Simulation summary

[LAK] tetragonal PSbSr (space group P4/nmm), (001) in-plane biaxial strain of +1.6%: average volume per atom = 30.9 Å³/atom
[SevenNet-l3i5 (machine-learned potential)] monoclinic Cd3CuO8Sn2 (space group Pm): B0 = 116 GPa
[PBE] hexagonal CNi4Tb (space group P6/mmm): unit cell dimension a = 5.008 angstrom, c = 6.760 angstrom
[PBE+D3(BJ)] orthorhombic ordered W0.75Mo0.25S2 (space group Imm2), +1.5% shear deformation between [001] and [010]: avg. NN distance rNN = 2.404 angstrom, shortest center-to-vertex distance in the S coordination polyhedron = 2.398 angstrom, maximum distance from S to its first-shell neighbors = 2.408 angstrom
[PBEsol] β-GaHO2: theoretical density = 5.444 g/cm3, avg. NN distance rNN = 1.380 angstrom, unit cell dimension a = 2.970 angstrom, cell parameter along the b axis = 4.304 angstrom, c = 4.903 angstrom, avg. NN distance at the Ga site (6 neighbors) = 2.004 angstrom [experimental value: GaHO2 (orthorhombic, Pnma): density 5.2 g/cm³]
[PBEsol] cubic tetranickel nitride (space group P-43m): D(E) averaged from about 0.2 eV below to about 0.2 eV above EF = 0.892 states/eV per atom
[EAM (force field)] monoclinic Fe2Pd (space group C2/c): average volume per atom = 12.8 Å³/atom
[PBEsol] monoclinic GaInO3 (space group C2/m), at 6 GPa: average volume per atom = 11.1 Å³/atom [experimental value: GaInO3 (P63/mmc) at ambient pressure: volume 11.42 Å³/atom (diffraction)]
[PBE] trigonal Cu4Ga3InO8 (space group P-3m1), (0001) in-plane biaxial strain of +1.5%: E(ε) − E(0) = 3.348 meV/atom, mean in-plane stress (negative in compression) = 3.156 GPa
[rev-vdW-DF2] orthorhombic AlAs2B3N2 (space group Pmm2): average volume per atom = 13.6 Å³/atom
[PBE0] monoclinic ordered AlP0.25As0.75 (space group Pc) (remark: doubtful: it includes the strain energy of another functional's geometry): total energy with respect to the I-42m-ordered phase = 0.784 meV/atom
[PBE] monoclinic N4OSTi4 (space group Cm), +3% shear deformation between [100] and [010]: avg. NN distance rNN = 1.921 angstrom, shortest center-to-vertex distance in the N coordination polyhedron = 1.904 angstrom, maximum distance from N to its first-shell neighbors = 1.941 angstrom
[LDA] copper monochloride, ultrathin sheet: E_vac − E_VBM = 6.03 eV
[LDA] In4P3As (space group Pmm2) (remark: without LO-TO splitting): maximum zone-center phonon frequency (no LO-TO splitting) = 333 cm⁻¹
[r2SCAN] Sr2NbTiO6 (space group P4/mmm), +1% biaxial strain in the (001) plane: D(E) averaged from about 0.2 eV below to about 0.2 eV above EF = 0.225 states/eV per atom, E(ε) − E(0) = 2.803 meV/atom, mean in-plane stress (negative in compression) = 3.789 GPa
[PBE] CsCl-type HgLi (space group Pm-3m): enthalpy of formation = -0.39 eV atom⁻¹ [experimental value: formation enthalpy -88 kJ/mol]
[SevenNet-l3i5+D3(BJ) (machine-learned potential)] rhombohedral AsBrCd2 (space group R3m) (remark: doubtful: the cell is unstable against strain in DFT): elastic tensor component C44 = 2.94 GPa, ν_VRH = 0.399, aggregate compressional wave velocity VP = 2.762 km s⁻¹, S-wave velocity of the polycrystalline material = 1.133 km s⁻¹, Debye temperature from elastic constants = 122.0 K
[PBE] NdSe (space group Fm-3m), on the lattice of NdTe: net spin moment = 1.91 μ_B/atom
[PBE+U] trigonal F6MgNaV (space group P-31c): average volume per atom = 12.2 Å³/atom
[PBE] rhombohedral Hf8O13 (space group R-3), +1.6% (10-10) biaxial strain, out-of-plane dimension fixed (remark: doubtful): orientationally averaged effective hole mass (harmonic average) = 0.850 m₀, E(ε) − E(0) = 7.077 meV/atom
[PBE+D3(BJ)] monoclinic Al5AsIn2P2Sb4 (space group Cm): calculated minimum direct band gap = 0.689 eV
[PET-OMAD-S (machine-learned potential)] monoclinic ordered Ta0.25Nb0.75P (space group Pm), uniaxial strain ε = -0.5% along [001]: average volume per atom = 16.5 Å³/atom
[r2SCAN] orthorhombic LuNO2Zr (space group Pmma): average volume per atom = 13.8 Å³/atom
[PBE] orthorhombic CGe2Si2Sn (space group Imm2), (100) in-plane biaxial strain of +2.4%: D(E) averaged from about 0.2 eV below to about 0.2 eV above EF = 0.032 states/eV per atom, E(ε) − E(0) = 13.86 meV/atom, mean in-plane stress (negative in compression) = 4.601 GPa